Simulation summary

Ti4VSiSb2 (I4/mcm) by r²SCAN => magnetic moment 0.00 μB per atom
Pb3ZrTi2O9 (Pmm2) by r²SCAN+U => magnetic moment 0.00 μB per atom
PrY7V8O32 (I-4, No. 82) by r²SCAN (remark: 4f moments left out) => magnetic moment 0.00 μB per atom
AgBSe2 (I-42d, No. 122) by HSE => magnetic moment 0.00 μB per atom
K2MgZnF6 (Fm-3m, No. 225) by r²SCAN+rVV10 => magnetic moment 0.00 μB per atom
LaGeSe3 (P21/c, No. 14) by r²SCAN => magnetic moment 0.00 μB per atom
Sr4Bi2Te (I-42d) by r²SCAN+rVV10 => magnetic moment 0.00 μB per atom
PdIn6Sn2 (Amm2, No. 38) by r²SCAN => magnetic moment 0.00 μB per atom
Lu2MgSe4 (Fd-3m, No. 227) by r²SCAN => magnetic moment 0.00 μB per atom
Sc3AgN (Pm-3m) by r²SCAN => magnetic moment 0.23 μB per atom
CdZnSi2P4 (I-4, No. 82) by HSE => magnetic moment 0.00 μB per atom
UTcIr2 (P4/mmm, No. 123) by r²SCAN => magnetic moment 0.00 μB per atom
NaCaAlSi2O7 (P21, No. 4) by r²SCAN => magnetic moment 0.00 μB per atom
Y5SiTe5 (C2/m) by r²SCAN+rVV10 => magnetic moment 0.00 μB per atom
Fe5Si3 (P63/mcm) by r²SCAN => magnetic moment 0.00 μB per atom [observed: saturation moment per atom 0.606 μB (D8_8 (Mn5Si3 type), 0 K)]
ThSnN (P4/nmm, No. 129) by HSE => magnetic moment 0.00 μB per atom
Ba2Bi2O5 (P21/c) by HSE => magnetic moment 0.00 μB per atom
inverse Heusler Fe2CoSi (F-43m) by r²SCAN => magnetic moment 1.31 μB per atom [observed: saturation moment per atom 1.3 μB (polycrystal, 1.8 K, SQUID magnetometry)]
CoTeO3 (Pnma, No. 62) by HSE => magnetic moment 0.00 μB per atom
MgNi2-type NbZn2 by r²SCAN => magnetic moment 0.00 μB per atom
PdSc8In7F48 (P-1, No. 2) by r²SCAN (remark: the magnetic order is undecided) => magnetic moment 0.02 μB per atom
Dy2Rh12As7 (P-3, No. 147) by r²SCAN (remark: 4f moments left out) => magnetic moment 0.00 μB per atom
Sr8Mn3N8 (C2/m) by r²SCAN+U (remark: the magnetic order is undecided) => magnetic moment 0.05 μB per atom
Sc3SbN2 (P63/mmc, No. 194) by r²SCAN+rVV10 => magnetic moment 0.00 μB per atom